Calculated properties

Formula & Symmetry & Case & Method & Remark & Result \\
\hline
ordered Ni₂Ge₀.₅Si₀.₅ & P2₁/m, no. 11 & (210) slab, no spin & r2SCAN meta-GGA & - & WF 4.95 eV \\
Ti₂TaMnCo₄ & P4/mmm, no. 123 & (112) slab & r2SCAN meta-GGA & - & surface energy γ 2.45 J/m2 \\
MnPd₃Cd₂ & P2/m, no. 10 & - & r2SCAN meta-GGA & - & K0 131 GPa \\
Cu₄Au₂Te & P4/nmm, no. 129 & - & r2SCAN meta-GGA & with spin-orbit coupling & formation energy with respect to competing phases 43 meV per atom \\
RaY₂Se₄ & Pnma, no. 62 & - & r2SCAN meta-GGA & - & E_f -2.28 eV per atom \\
CoZn₃ & I4/mmm, no. 139 & - & r²SCAN+rVV10 & - & mass per unit volume 8.49 g/cc; formation energy with respect to competing phases 37 meV per atom; cohesive energy (E_coh) 2.54 eV per atom; density of states at the Fermi energy 0.13 per eV per atom \\
BaPdPtTlIn & P4/nmm, no. 129 & - & r2SCAN meta-GGA & - & magnetization M 0.00 μB per atom \\
copper metaborate & P2₁/c, no. 14 & - & r2SCAN meta-GGA & - & maximum atomic magnetic moment μ_max 0.67 Bohr magnetons; magnetisation μ0M 0.00 T; lowest energy among non-FM spin configurations, referenced to FM -38 meV per magnetic atom \\
Hf5RhGa2 & I4/mcm & neutral Ga vacancy, Ga-rich & r2SCAN meta-GGA & - & ΔEf 3.12 eV \\
BiZn₈Co₁₅S₃₂ & R3̄m, no. 166 & - & r2SCAN meta-GGA & - & E_f -0.60 eV per atom \\
ErMgPd & P6̄2m, no. 189 & (101̄0) slab & r2SCAN meta-GGA & - & surface energy γ 1.16 J/m2 \\
Hf2B2O7 & Pnma & pH: 7 & a Pourbaix diagram (r²SCAN, with tabulated energies of ions and oxides) & - & Pourbaix decomposition energy at pH 7 and 1.23 V 0.09 eV per atom; fraction of atoms, not counting oxygen and hydrogen, that pass into solution or the gas phase at pH 7 and a potential of 1.23 V 50 %; volume ratio of oxygen-containing solid products to the parent phase at pH 7 and 1.23 V 0.7 \\
In27Bi25O & P1 & (001) surface & RPBE & - & DFT-RPBE adsorption energy E_ads of H -0.33 eV; *OH adsorption energy ΔE from RPBE 0.21 eV; RPBE-calculated ΔE_ads(H) − ΔE_ads(OH) -0.55 eV \\
garnet-type Na₃Sc₂V₃O₁₂ & - & - & DD-r²SCANH & - & calculated VBM–CBM gap 6.01 eV \\
tugarinovite (molybdenum dioxide) & - & - & r2SCAN meta-GGA & the magnetic order is undecided & maximum atomic magnetic moment μ_max 0.25 Bohr magnetons; magnetisation μ0M 0.00 T; magnitude of the spin polarisation P at the Fermi energy 0.00 %; lowest energy among non-FM spin configurations, referenced to FM -3.1 meV per magnetic atom \\
Sr₂MgTeO₆ & I4/m, no. 87 & oxygen vacancy defect & r²SCAN, against HSE06's band edges & - & donor ionization energy 2.26 eV; deepest defect level measured from the nearest band edge 2.26 eV \\